monoclinic CoGeO3: calculated and measured properties

### Néel temperature
| source | value | notes |
|---|---|---|
| r2SCAN+U | 31 K | calculated |
| lab | 33.5 K | roughly, by magnetic susceptibility, on a single crystal |

### Volume
| source | value | notes |
|---|---|---|
| HSE06 | 11.13 Å³/atom | calculated |
| r²SCAN | 10.99 Å³/atom | calculated |
| PBEsol | 10.8 Å³/atom | calculated |
| r2SCAN+U | 11.09 Å³/atom | calculated |
| PET-OMat-S (machine-learned potential) | 11.43 Å³/atom | calculated |
| r2SCAN+rVV10 | 10.86 Å³/atom | calculated |
| lab | 11.11 Å³/atom | diffraction |

### Curie-Weiss temperature
| source | value | notes |
|---|---|---|
| r2SCAN+U | 18 K | calculated |
| lab | -14 K | monoclinic |